First-principles data

AgBr [P-3m1] (no spin) was studied in hybrid DFT (HSE06), where its calculated bandgap energy equals 1.34 eV. Experiment gives AgBr (Fm-3m) a band gap of 2.71 eV.

TiLa$_{2}$N$_{3}$H [#71] was studied in DFT (r2SCAN), where its bulk modulus B equals 159 GPa.

Ca$_{3}$GeN$_{3}$ [#148] was studied in DFT (r2SCAN), where its net magnetic moment μ equals 0.00 μB/atom.

Within DFT (r2SCAN), CrNaCsO$_{4}$ [#143] is found to have a volume of 17.5 Å³/atom.

Within DFT (r2SCAN), HfMnPb$_{2}$O$_{6}$ [#225] is found to have a net magnetic moment μ of 0.00 μB/atom.

CdBaRb$_{4}$O$_{4}$ [#36] was studied in DFT (r2SCAN), where its calculated bandgap energy equals 1.72 eV.

Within DFT (r2SCAN), AlBa$_{2}$H$_{7}$ [#15] is found to have a volumetric mass density of 3.64 g/cm3, an E$_{hull}$ (compound itself excluded from the hull) of -32 meV/atom and a cohesive energy E$_{c}$ of 2.93 eV per atom.

Within DFT (r2SCAN), BaRhSn [P63/mmc] is found to have a net magnetic moment μ of 0.00 μB/atom.

Within DFT (r2SCAN), TiLaGe$_{3}$ [#194] is found to have a volumetric mass density of 6.58 g/cm3, an E$_{hull}$ (compound itself excluded from the hull) of -57 meV/atom, a cohesive energy E$_{c}$ of 4.83 eV per atom and a D(E$_{F}$) of 0.25 per eV per atom.

Within DFT (PBE), PtZrSi [#62] is found to have a shear modulus of elasticity of 101 GPa and a tensile modulus of 255 GPa.

Al(CN$_{2}$)(NH$_{2}$) [#24] was studied in DFT (PBE), where its formation energy per atom equals -0.48 eV per atom.

Within DFT (r2SCAN), Li2GeWO6 [C2] is found to have a net magnetic moment μ of 0.00 μB/atom.

BeTiB [#62] was studied in DFT (PBE), where its formation energy per atom equals -0.52 eV per atom.

Fe$_{2}$La$_{2}$Cl [#194] was studied in DFT (r2SCAN), where its net magnetic moment μ equals 0.00 μB/atom.

Within r2SCAN+rVV10, Cs$_{2}$MgFeC$_{6}$N$_{6}$ [#225] (spin-paired calculation) is found to have a calculated bandgap energy of 4.61 eV.

Within DFT (PBE), thortveitite-type In$_{2}$Si$_{2}$O$_{7}$ is found to have a volume of 12.4 Å³/atom. Measurements on it find a volume of 11.89 Å³/atom (300 K, diffraction).